Calculated properties

We ran DFT (PBEsol) on CuAl$_{2}$ (P$\bar{3}$m1, trigonal) and found that its average volume per atom is 14.3 Å3/atom. As measured, CuAl2 (I4/mcm) has a volume of 14.96 Å³/atom (diffraction).
When HfScCo$_{4}$Si$_{4}$ (Cmmm, orthorhombic) is calculated with DFT (PBEsol), the average volume per atom is 13.1 Å3/atom.
We ran PBEsol+D3(BJ) on ordered K$_{2}$Te$_{0.25}$Se$_{0.75}$ (Pm$\bar{3}$m, cubic) and found that its average volume per atom is 36.0 Å3/atom.
When hexagonal NbB$_{2}$ (+1% uniaxial strain along [11-20]) is calculated with DFT (r2SCAN), the average volume per atom is 9.3 Å3/atom.
We ran PW91 on NiAs-type SnCu (P6$_{3}$/mmc, hexagonal) (+2% uniaxial strain along [0001]) and found that its average volume per atom is 19.7 Å3/atom. When unstrained SnCu (P63/mmc) is measured, the volume is 19.33 Å³/atom (diffraction).
We ran DFT-LDA on half-Heusler TiPtGe (at 6 GPa) and found that its average volume per atom is 16.4 Å3/atom.
We ran MACE-MPA-0 (machine-learned potential) on TaMoW$_{2}$ (P4/mmm, tetragonal) and found that its average volume per atom is 16.4 Å3/atom.
We ran PET-MAD-S 1.6+D3(BJ) (machine-learned potential) on TiSiC$_{2}$ (R3m, rhombohedral) (+1% biaxial strain in the (0001) plane) and found that its average volume per atom is 11.7 Å3/atom.